Simulation summary

[r²SCAN] stannite Cu2CdGeSe4 (I-42m), +0.8% uniaxial strain along [100] (remark: doubtful: the gap is so narrow that the bands may be crossed or inverted): theoretical minimum direct band gap = 0.137 eV [expt.: unstrained Cu2CdGeSe4 (I-42m): band gap 1.29 eV (300 K)]
[DD-r2SCANH] orthorhombic Cl2 Li1 Tl1 (Cmcm, #63), on the lattice of LiTlBr2: theoretical minimum direct band gap = 6.326 eV
[PBEsol0+SOC] triclinic ordered MgAs0.5P3.5 (P1, #1), +1% biaxial strain in the (001) plane: theoretical minimum direct band gap = 1.800 eV, strain energy = 1.477 meV atom⁻¹, mean in-plane stress (negative in compression) = 1.185 GPa
[HSE06] InGa2Al2As5 (I-4m2): theoretical minimum direct band gap = 1.508 eV
[HSE06] RbK4AuSb2 (R-3m): theoretical minimum direct band gap = 1.678 eV
[PBEsol+D3(BJ)] CdMg3S4 (Pmm2): theoretical minimum direct band gap = 2.621 eV
[revPBE0] rhombohedral As7 B1 Ga6 (R3m, #160): theoretical minimum direct band gap = 1.243 eV
[SOGGA11-X] CsGaPH (P3m1): theoretical minimum direct band gap = 3.796 eV
[PBEsol0] SnSi3O8 (Cmmm), on the lattice of GeSi3O8: theoretical minimum direct band gap = 7.409 eV
[DD-r2SCANH+SOC] wurtz-kesterite Ag2ZnSiS4, +3% biaxial strain in the (010) plane, other dimensions held: theoretical minimum direct band gap = 3.342 eV [expt.: unstrained Ag2ZnSiS4 (Pc): optical gap 3.28 eV]
[r²SCAN] tetragonal Cd4 S1 Se1 Te2 (I-42m, #121), on the lattice of Hg4SSeTe2: theoretical minimum direct band gap = 0.906 eV
[HSE06] monoclinic ordered ZrS1.5Se0.5 (Pm, #6): theoretical minimum direct band gap = 1.656 eV, m_h* (harmonic average over directions) = 0.731 m0
[r2SCANh] trigonal Ge1 Si2 (P-3m1, #164), +0.5% biaxial strain in the (0001) plane: theoretical minimum direct band gap = 1.874 eV
[r²SCAN] cubic Al1 Ca2 O6 Ta1 (Fm-3m, #225), on the lattice of Sr2AlTaO6: theoretical minimum direct band gap = 4.029 eV
[HSEsol] hexagonal F2 I1 K1 (P63/mmc, #194), +3% biaxial strain in the (10-10) plane: theoretical minimum direct band gap = 2.797 eV, strain energy = 4.223 meV atom⁻¹, mean in-plane stress (negative in compression) = 0.866 GPa
[PBEsol] monoclinic Ag2 C3 Cu1 N3 S3 (Cm, #8): theoretical minimum direct band gap = 2.331 eV
[DD-r2SCANH+SOC] Cs2GeP2 (Ibam): theoretical minimum direct band gap = 2.901 eV
[HSE06] hexagonal chromium disilicide, at 5 GPa: theoretical minimum direct band gap = 1.493 eV [expt.: CrSi2 (P6222) at ambient pressure: smallest direct gap 0.67 eV (optical absorption)]
[PBEsol+D3(BJ)] AlSbO4 (Cmcm), on the lattice of AlAsO4: theoretical minimum direct band gap = 1.555 eV
[LDA (VWN)] beta-GaSe (P63/mmc), +2% biaxial strain in the (10-10) plane: theoretical minimum direct band gap = 0.783 eV [expt.: unstrained GaSe (P63/mmc): smallest direct gap 1.97 eV (powder, diffuse reflectance)]
[DD-r2SCANH] Mg2C (Fm-3m), +1.5% biaxial strain in the (001) plane: theoretical minimum direct band gap = 2.321 eV
[HLE17] LuAlTa2O8 (P2/m), on the lattice of ScAlTa2O8: theoretical minimum direct band gap = 2.622 eV
[HSE06] trigonal Ga3 Ge2 O14 Sb1 Sr3 (P321, #150): theoretical minimum direct band gap = 5.179 eV
[PBE0] MgCd4S5 (R3m): theoretical minimum direct band gap = 3.024 eV, isotropic shear modulus μ (Hill approximation) = 19.18 GPa, E_VRH = 51.98 GPa, stiffness matrix element C11 = 91.66 GPa, stiffness matrix element C12 = 46.91 GPa, stiffness matrix element C13 = 41.01 GPa